Within r²SCAN, C2N3Sc8 (space group C2/m, No. 12) is found to have a calculated band gap of 0.00 eV.

A chemically disordered alloy of SnxS1−xO2 (x = 0.881) (space group P42/mnm, No. 136) was studied in HSE, where its calculated band gap equals 2.28 eV.

Within HSE, a chemically disordered alloy of Ti(S1−xSex)2 (x = 0.257) (space group P-3m1, No. 164) is found to have a calculated band gap of 0.47 eV.

A random alloy of Cu2ZnGeTe3.917S0.083 (space group I-4) was studied in HSE, where its calculated band gap equals 0.56 eV.

A chemically disordered alloy of InGdO3 (space group Ia-3, No. 206) was studied in HSE, where its calculated band gap equals 3.73 eV.

A chemically disordered alloy of Ni0.333Zn2.667V2O8 (space group Cmce, No. 64) was studied in HSE, where its calculated band gap equals 4.22 eV.

Within HSE, a random alloy of PbTe0.257S0.743 (space group Fm-3m) is found to have a calculated band gap of 0.95 eV.

A random alloy of Mg0.125Cu0.875WO4 (space group P2/c) was studied in HSE (remark: The cell didn't keep the structure that is given, since it was strained by 7%, so its values are those of a distorted form), where its calculated band gap equals 3.30 eV.

Br2PtTe (space group P-1, No. 2) was studied in r2SCAN+rVV10, where its calculated band gap equals 0.83 eV.

Experiment gives FeSi0.5Ti0.5 (full Heusler L2_1, Fm-3m) a band gap of 0.4 eV (film, 300 K, optical absorption). Within HSE, a random alloy of FeSi0.5Ti0.5 (space group Pm-3m) is found to have a calculated band gap of 1.03 eV.

Ba20Ga5Ir7O44 (space group Pm, No. 6) was studied in r²SCAN, where its calculated band gap equals 0.23 eV.

A chemically disordered alloy of IrAs2.25P0.75 (space group Im-3, No. 204) was studied in HSE, where its calculated band gap equals 0.79 eV.

cubic perovskite CsF3Hg was studied in r²SCAN, where its calculated band gap equals 1.23 eV.

A chemically disordered alloy of (GaxSc1−x)2O3 (x = 0.9375) (space group C2/m, No. 12) was studied in HSE, where its calculated band gap equals 4.28 eV.

2H-BaNiO3 (space group P63/mmc) was studied in r2SCAN+U, where its calculated band gap equals 1.95 eV.

Within HSE, a chemically disordered alloy of PbxSc1−xS (x = 0.733) (space group Fm-3m, No. 225) (remark: The cell didn't keep the structure that is given, since its atoms moved up to 1.2 Å from their sites and it was strained by 10%, so its values are those of a distorted form) is found to have a calculated band gap of 0.74 eV.